C2H4NaO6P (P2/c): theory against experiment

Volume: measured: 10.47 Å³/atom (diffraction) | calculated: r2SCAN+rVV10 10.05 Å³/atom